Calculations on Sc3AlN in P63/mmc, no. 194 with r2SCAN meta-GGA yield an electrical resistivity at 300 K of 57.5 μΩ·cm. Experiment gives Sc3AlN (Pm-3m) a resistivity of 41.2 μΩ cm (single crystal, film, 295 K).
Calculations on Sc3In3GaN7 in R3m, no. 160 (ε_biax = +0.5% in the (0001) plane) with r2SCAN meta-GGA yield a strain along the (0001) plane normal of -0.232 %.
With DFT-LDA, we obtain for BaRu2C2 in I4/mmm, no. 139 a computed band-gap energy of 0.00 eV.
Calculations on Sc3GaPb in Pm-3m with DFT (PBEsol) yield a Hill shear modulus of 37.37 GPa, a Young's modulus E in the Hill approximation of 92.60 GPa, an elastic stiffness constant C11 of 161.8 GPa, an elastic stiffness constant C12 of 7.84 GPa, an elastic stiffness constant C44 of 21.96 GPa and a Hill-averaged Poisson ratio of 0.239.